First-principles data

| Formula | Symmetry | Case | Method | Remark | Result | experimental value |
|---|---|---|---|---|---|---|
| titanium trisulfide | Cmcm | -0.75% isotropic strain within the (010) plane | DFT-LDA | without LO-TO splitting | highest-frequency Γ mode without LO–TO splitting 540 cm-1 | unstrained TiS3 (P21/m): highest zone-centre phonon = 559 cm⁻¹ (Ag diatomic S-S stretch, Raman) |
| TaW5 | Cmmm | - | vdW-DF3-opt2 | - | formation energy per atom -0.07 eV per atom | - |
| TaMnIrNi | Pmmm | using the VMnIrNi cell parameters | DFT (PBEsol) | without LO-TO splitting | highest-frequency Γ mode without LO–TO splitting 305 cm-1 | - |
| iron chromium sulfide | C2/m | at 3 GPa | r2SCAN-L | - | mean atomic volume 13.4 Å³/atom | FeCr2S4 (Fd-3m) at ambient pressure: volume = 17.83 Å³/atom (diffraction) |
| CaZnO₂ | P4̄m2 | - | DFT-LDA | - | lowest optical-branch frequency at the BZ center (negative for an imaginary mode) 181.5 cm-1 | - |
| AlVGe | P4/nmm | - | HSE06 hybrid DFT | - | near-Fermi-level density of states (DOS, window half-width ≈ 0.2 eV) 0.202 states/eV per atom | - |
| YCuOTe | P4/nmm | - | PET-OMAD-S (machine-learned potential) | without LO-TO splitting | highest-frequency Γ mode without LO–TO splitting 482 cm-1 | - |
| Mg₂Ti₂Au₂AgZn | P4̄m2 | - | PET-MAD-S 1.6 (machine-learned potential) | - | G_H 32.14 GPa; modulus of elasticity (Hill average) 87.05 GPa; elastic stiffness c11 164.5 GPa; elastic stiffness c12 42.47 GPa; elastic stiffness c13 91.25 GPa; elastic stiffness c33 117.0 GPa | - |
| Fr₂MoOBr₅ | I4mm | - | DFT (PBEsol) | without LO-TO splitting | highest-frequency Γ mode without LO–TO splitting 959 cm-1 | - |
| Tl₂SBr₂Cl₄ | I4/mmm | - | DFT-LDA | doubtful: the cell and its end members may not have kept one structure | ΔE_mix vs. Fm3̄m Tl₂SCl₆ and Fm3̄m Tl₂SBr₆ 1.801 meV/atom | - |
| calcium metatantalate | P4/mmm | - | DFT-LDA | - | lowest optical-branch frequency at the BZ center (negative for an imaginary mode) -57.47 cm-1; relative permittivity ε_r (electronic contribution, averaged over directions) 5.167; orientationally averaged refractive index in the long-wavelength limit 2.273; birefringence (n_e − n_o) -0.005 | - |
| AgSn₂ | Fm3̄m | +0.8% isotropic strain within the (111) plane | PET-OMAD-S (machine-learned potential) | - | energy difference ΔE with respect to the unstrained lattice -0.349 meV/atom; average in-plane stress (tensile positive) -0.227 GPa | - |
| WRu | Pmma | - | DFT (PBEsol) | - | near-Fermi-level density of states (DOS, window half-width ≈ 0.2 eV) 1.056 states/eV per atom; avg. Fermi velocity v_F 3.775 10⁵ m/s | - |
| GeS | P3m1 | - | r2SCAN+rVV10 | doubtful: it relaxed to a cell whose proportions differ from the given one's by over 8% | lowest optical-branch frequency at the BZ center (negative for an imaginary mode) 246.1 cm-1 | - |
| InGa₃P₂As₂ | P4̄m2 | - | r2SCAN meta-GGA | - | G_H 44.73 GPa; modulus of elasticity (Hill average) 111.9 GPa; elastic stiffness c11 141.8 GPa; elastic stiffness c12 26.21 GPa; elastic stiffness c13 54.01 GPa | - |
| post-perovskite magnesium metagermanate | Cmcm | +1% isotropic strain within the (100) plane | CHGNet 0.3.0 (machine-learned potential) | - | mean atomic volume 9.7 Å³/atom | unstrained MgGeO3 (C2/c): volume = 10.88 Å³/atom (293 K, diffraction) |